{"compound": "cubic CsKAgBiBr6", "space_group": "No. 216", "system": "+2.25% biaxial strain in the (110) plane", "method": "PBEsol", "volume per atom [Å³ per atom]": 35.4}
{"compound": "trigonal LiCuFBr", "space_group": "No. 156", "method": "PBEsol", "volume per atom [Å³ per atom]": 17.4}
{"compound": "monoclinic MgHg3Sn2Se8", "space_group": "No. 5", "method": "PBE", "volume per atom [Å³ per atom]": 29.8}
{"compound": "Cu3S2Se", "space_group": "P-6m2", "system": "-2.4% uniaxial strain along [0001]", "method": "LDA", "volume per atom [Å³ per atom]": 16.8}
{"compound": "trigonal GaAlP2", "space_group": "No. 156", "system": "-1.2% biaxial strain in the (11-20) plane", "method": "PBE", "volume per atom [Å³ per atom]": 20.5}
{"compound": "rhombohedral AlBAsSb", "space_group": "No. 160", "system": "-0.75% biaxial strain in the (0001) plane", "method": "PBE+D3(BJ)", "volume per atom [Å³ per atom]": 20.7}
{"compound": "frankdicksonite (BaF2)", "method": "r²SCAN", "volume per atom [Å³ per atom]": 20.0, "experiment": "volume 19.86 Å³/atom (diffraction)"}
{"compound": "rhombohedral MgZnO2", "space_group": "No. 166", "method": "PET-OMAD-S (machine-learned potential)", "volume per atom [Å³ per atom]": 9.5}